With HSE06 hybrid DFT, we obtain for HC2N3 (Cmc21) a lattice constant a of 7.605 Å, a lattice constant b of 4.471 Å and a lattice constant c of 4.018 Å. In the lab, HC2N3 (Cmc21) shows a = 7.618, b = 4.483, c = 4.038 Å (powder, synchrotron X-ray diffraction, on the paper's own axes).
Calculations on ordered Ag3In0.5Al0.5 (No. 123) with r2SCAN meta-GGA yield a lattice constant a of 4.097 Å and a lattice constant c of 8.332 Å.
Calculations on Pb substituting for Ta in Ta2VO6 (No. 136) (1/8 substitution) with r2SCAN meta-GGA (remark: not the ground state) yield a lattice constant a of 4.772 Å, a lattice constant c of 9.332 Å, a mean distance from the doped site to its 6 nearest neighbours of 2.340 Å and a change in volume per atom of 2.006 %.
Calculations on Zr2MoO6 (No. 12) with r2SCAN meta-GGA yield a lattice constant a of 15.52 Å, a lattice constant b of 3.326 Å, a lattice constant c of 4.084 Å, a density of 6.104 g/cm³, a mean distance to the nearest neighbour of 2.074 Å and a β of the conventional cell of 104.9 °.
Calculations on VAu8 (I4/mmm) with r2SCAN meta-GGA (remark: not the ground state) yield a lattice constant a of 8.832 Å, a lattice constant c of 4.002 Å, a density of 17.30 g/cm³, a mean distance to the nearest neighbour of 2.859 Å and a shortest distance between two atoms of 2.849 Å.
With DFT (PBEsol), we obtain for PtGeSb (No. 14) a lattice constant a of 6.470 Å, a lattice constant b of 6.434 Å, a lattice constant c of 6.524 Å, a density of 10.65 g/cm³, a mean distance to the nearest neighbour of 2.545 Å and a β of the conventional cell of 116.6 °.
Calculations on In substituting for Ga (site 3 of 3) in Ga5AlN5As (No. 143) (6.67% In substitution) with r2SCAN meta-GGA yield a lattice constant a of 5.759 Å, a lattice constant c of 5.408 Å, a mean distance from the doped site to its 4 nearest neighbours of 2.168 Å and a change in volume per atom of 1.675 %.
Calculations on Se substituting for Br (next to 2 Tl) in Cs2Tl3Br5 (C2/m) (1 in 15) with HSE06 hybrid DFT yield a lattice constant a of 17.27 Å, a lattice constant b of 4.912 Å, a lattice constant c of 12.41 Å, a mean distance from the doped site to its 2 nearest neighbours of 2.868 Å and a change in volume per atom of -0.905 %.
With DFT (PBEsol), we obtain for a (11-20)-oriented slab of La2Al2Se (≈9-Å-thick layer, indices in the ordered crystal's lattice basis) a lattice constant a of 7.567 Å, a lattice constant b of 8.201 Å, a mean distance to the nearest neighbour of 2.815 Å and a height between the outermost atoms of 6.719 Å.
With r2SCAN+D3(BJ), we obtain for Mg substituting for Bi in demicheleite-(Cl) (bismuth sulfochloride) (No. 62) (1/8 substitution) a lattice constant a of 8.415 Å, a lattice constant b of 3.984 Å, a lattice constant c of 9.048 Å, a mean distance from the doped site to its 5 nearest neighbours of 2.581 Å and a change in volume per atom of -1.947 %.
Calculations on CoCrFeO4 (No. 74) with r2SCAN meta-GGA (remark: not the ground state) yield a lattice constant a of 5.868 Å, a lattice constant b of 5.922 Å and a lattice constant c of 8.425 Å.
Calculations on N substituting for O in BaIn2O4 (No. 141) (1/16 substitution) with r2SCAN meta-GGA yield a lattice constant a of 6.847 Å, a lattice constant c of 9.686 Å, a mean distance from the doped site to its 4 nearest neighbours of 2.302 Å and a change in volume per atom of 0.538 %.
Calculations on Cs2MoF6 (No. 164) with r2SCAN meta-GGA yield a lattice constant a of 6.270 Å and a lattice constant c of 5.019 Å.
Calculations on rock-salt hafnium carbide (No. 225) with DFT (PBEsol) yield a lattice constant a of 4.607 Å. When it is measured, a = 4.637 Å.
With DFT (PBEsol), we obtain for Sr substituting for Y in YB2C2 (No. 140) (1/8 substitution) a lattice constant a of 5.331 Å, a lattice constant c of 7.151 Å, a mean distance from the doped site to its 16 nearest neighbours of 2.751 Å and a change in volume per atom of 1.756 %.
Calculations on Zn3Al2Si3N8 (Pm) with r2SCAN meta-GGA yield a lattice constant a of 5.444 Å, a lattice constant b of 3.062 Å, a lattice constant c of 10.20 Å and a β of the conventional cell of 90.56 °.
Calculations on Nb substituting for Ti in NiAs-type TiSe (P63/mmc) (1 in 18) with r2SCAN meta-GGA yield a lattice constant a of 3.427 Å, a lattice constant c of 6.761 Å, a mean distance from the doped site to its 6 nearest neighbours of 2.647 Å and a change in volume per atom of 0.197 %.
With r2SCAN meta-GGA, we obtain for Bi substituting for Te (site 2 of 3) in ordered ZnS0.25Te0.75 (No. 156) (1/12 substitution) a lattice constant a of 4.188 Å, a lattice constant c of 13.88 Å, a mean distance from the doped site to its 4 nearest neighbours of 2.653 Å and a change in volume per atom of 0.333 %.
Calculations on PdGa4Al (No. 140) with r2SCAN meta-GGA yield a lattice constant a of 6.390 Å and a lattice constant c of 9.911 Å.
Calculations on Au substituting for Rh in Mg2RhAl3 (No. 166) (1/4 substitution) with r2SCAN meta-GGA yield a lattice constant a of 5.289 Å, a lattice constant c of 12.58 Å, a mean distance from the doped site to its 6 nearest neighbours of 2.651 Å and a change in volume per atom of 1.692 %.
Calculations on Cd substituting for Ga in hexagonal YGaO3 (No. 185) (1/6 substitution) with r2SCAN meta-GGA yield a lattice constant a of 6.104 Å, a lattice constant c of 11.72 Å, a mean distance from the doped site to its 5 nearest neighbours of 2.183 Å and a change in volume per atom of 2.599 %.
With r2SCAN meta-GGA, we obtain for Mo substituting for Hf in HfNb2P (No. 63) (1/6 substitution) a lattice constant a of 3.482 Å, a lattice constant b of 9.848 Å, a lattice constant c of 8.007 Å, a mean distance from the doped site to its 15 nearest neighbours of 3.103 Å and a change in volume per atom of -1.503 %.
With r2SCAN meta-GGA, we obtain for Cd substituting for Si (next to 3 Co and 6 Ti) in TiCoSi (No. 189) (1/9 substitution) a lattice constant a of 6.050 Å, a lattice constant c of 3.707 Å, a mean distance from the doped site to its 9 nearest neighbours of 2.633 Å and a change in volume per atom of 2.716 %.
With r2SCAN meta-GGA, we obtain for Zn substituting for Si in beta-zirconium monosilicide (1/12 substitution) a lattice constant a of 3.770 Å, a lattice constant b of 9.989 Å, a lattice constant c of 3.766 Å, a mean distance from the doped site to its 9 nearest neighbours of 2.740 Å and a change in volume per atom of 0.627 %.
Calculations on SnGe5 (No. 11) with r2SCAN meta-GGA yield a lattice constant a of 7.157 Å, a lattice constant b of 4.121 Å, a lattice constant c of 10.09 Å, a density of 5.379 g/cm³, a mean distance to the nearest neighbour of 2.487 Å and a β of the conventional cell of 90.12 °.
With r2SCAN meta-GGA, we obtain for S substituting for Te (site 2 of 2) in ordered Cd0.5Hg0.5Se0.25Te0.75 (No. 38) (1/12 substitution) a lattice constant a of 4.552 Å, a lattice constant b of 9.101 Å, a lattice constant c of 12.79 Å, a mean distance from the doped site to its 4 nearest neighbours of 2.597 Å and a change in volume per atom of -1.982 %.
Calculations on Mn substituting for vanadium in orthorhombic vanadium(V) oxide (No. 59) (25% Mn substitution) with r2SCAN meta-GGA yield a lattice constant a of 3.602 Å, a lattice constant b of 11.18 Å, a mean distance from the doped site to its 5 nearest neighbours of 1.783 Å and a change in volume per atom of 0.406 %.
With r2SCAN meta-GGA, we obtain for Mg2HgZn3S6 (Cm) a lattice constant a of 14.59 Å, a lattice constant b of 3.923 Å and a lattice constant c of 9.390 Å.
Calculations on As substituting for Te (site 2 of 2) in Cd7S2Se3Te2 (No. 8) (1/6 substitution) with r2SCAN meta-GGA yield a lattice constant a of 7.511 Å, a lattice constant b of 4.337 Å, a lattice constant c of 25.20 Å, a mean distance from the doped site to its 4 nearest neighbours of 2.586 Å and a change in volume per atom of -1.204 %.
Calculations on LuScMn4C4 (No. 22) with r2SCAN meta-GGA yield a lattice constant a of 6.203 Å, a lattice constant b of 8.092 Å, a lattice constant c of 8.607 Å, a density of 7.499 g/cm³, a mean distance to the nearest neighbour of 1.989 Å and a mean distance from Mn to its 4 nearest neighbours of 1.934 Å.
Calculations on Mn substituting for Co (site 1 of 7) in Ru5Co7 (No. 156) (14.3% Mn substitution) with r2SCAN meta-GGA yield a lattice constant a of 2.642 Å, a lattice constant c of 24.49 Å, a mean distance from the doped site to its 12 nearest neighbours of 2.627 Å and a change in volume per atom of 2.014 %.
Calculations on Ta substituting for Ti (site 1 of 3) in Ti5Rh3 (No. 123) (1/20 substitution) with r2SCAN meta-GGA yield a lattice constant a of 3.078 Å, a lattice constant c of 12.85 Å, a mean distance from the doped site to its 8 nearest neighbours of 2.674 Å and a change in volume per atom of 0.646 %.